First-principles data

PET-OMat-S (machine-learned potential) run on CdNaCsSe2 (space group I-4m2) finished: atomic volume = 32.2 Å^3/atom
SevenNet-l3i5 (machine-learned potential) run on ZnSn2HgSe4 (space group C2/m) (remark: doubtful: it relaxed to a cell whose proportions differ from the given one's by over 8%) finished: atomic volume = 26.3 Å^3/atom
rigid-ion Morse (force field) run on γ-Mg2SiO4, -1.5% uniaxial strain along [111] finished: atomic volume = 9.6 Å^3/atom [experiment: unstrained Mg2SiO4 (Fd-3m): volume = 9.36 Å³/atom (diffraction)]
HSE06 run on Mg3CaO4 (space group Pmmm) finished: atomic volume = 10.5 Å^3/atom
PBEsol run on Al3NiTa2 (space group P63/mmc), at 10 GPa finished: atomic volume = 13.7 Å^3/atom
WC run on AlAuSr2 (space group R3m) finished: atomic volume = 33.5 Å^3/atom
r2SCAN run on ordered W2Al0.75Ga0.25 (space group Immm) finished: atomic volume = 15.5 Å^3/atom
HISS run on BaMgAg2Si (space group I-4m2) finished: atomic volume = 24.1 Å^3/atom
r2SCAN run on Si3C2 (space group Cm) finished: atomic volume = 11.9 Å^3/atom
r2SCAN+rVV10 run on Ga2Al4N5P (space group P3m1), +2.25% biaxial strain in the (11-20) plane finished: atomic volume = 12.4 Å^3/atom
PBEsol run on CdS (space group P42/mnm), -1.2% uniaxial strain along [110] finished: atomic volume = 25.9 Å^3/atom [experiment: unstrained CdS (F-43m): volume = 24.81 Å³/atom (diffraction)]
PBEsol run on InCu (space group Cmcm) finished: atomic volume = 17.1 Å^3/atom
r2SCAN+rVV10 run on Cu3K3As2 (space group R-3m) finished: atomic volume = 23.8 Å^3/atom
LDA run on GaAlPt5 (space group P4/mmm) finished: atomic volume = 15.1 Å^3/atom
LDA run on Ga3AgSr2 (space group P-6m2) finished: atomic volume = 24.0 Å^3/atom
LDA run on AlIn3As2Sb2 (space group P3m1) finished: atomic volume = 29.2 Å^3/atom
AM05 run on CdLaYAl (space group F-43m) finished: atomic volume = 26.1 Å^3/atom
r2SCAN run on Be2Li2PAs (space group P4mm) finished: atomic volume = 13.7 Å^3/atom
revTPSS run on ordered Sn0.5Ge0.5 (space group P3m1), +1.5% biaxial strain in the (11-20) plane finished: atomic volume = 29.5 Å^3/atom
r2SCAN run on cristobalite-like BPO4, at 12 GPa finished: atomic volume = 9.0 Å^3/atom [experiment: BPO4 (I-4) at ambient pressure: volume = 10.38 Å³/atom (diffraction)]
PBEsol run on PdMoGe (space group P-62m) finished: atomic volume = 14.9 Å^3/atom
LDA run on TiMgN2 (space group R-3m) finished: atomic volume = 9.5 Å^3/atom
r2SCAN run on vacancy-ordered double perovskite Cs2TeBr6 finished: atomic volume = 37.6 Å^3/atom [experiment: volume = 35.71 Å³/atom (diffraction)]
SevenNet-0 (machine-learned potential) run on CdZnSr2O2Te2 (space group Cm) finished: atomic volume = 26.0 Å^3/atom
PBEsol0 run on CaSrSi (space group F-43m) finished: atomic volume = 33.0 Å^3/atom [experiment: CaSrSi (Pnma): volume = 30.63 Å³/atom (diffraction)]
PBEsol run on Tl3TeBr (space group C2/m), +1.5% biaxial strain in the (100) plane finished: atomic volume = 34.8 Å^3/atom
GFN1-xTB (tight binding) run on SiGe (space group P63/mmc) finished: atomic volume = 18.6 Å^3/atom
PBEsol run on ZnSnSbBi (space group R3m) finished: atomic volume = 32.5 Å^3/atom
HSE06+D3 run on ordered GaTe0.5Se0.5 (space group P-6m2), +2.4% uniaxial strain along [11-20] finished: atomic volume = 28.1 Å^3/atom
PET-OMAD-S (machine-learned potential) run on HfGeO4 (space group Cmmm) finished: atomic volume = 10.9 Å^3/atom [experiment: HfGeO4 (I41/a): volume = 10.34 Å³/atom (diffraction)]
PET-OMAD-S (machine-learned potential) run on antifluorite Na2O finished: atomic volume = 14.2 Å^3/atom [experiment: volume = 14.25 Å³/atom (diffraction)]
LDA run on SnScBa2O6 (space group Fm-3m) finished: atomic volume = 13.8 Å^3/atom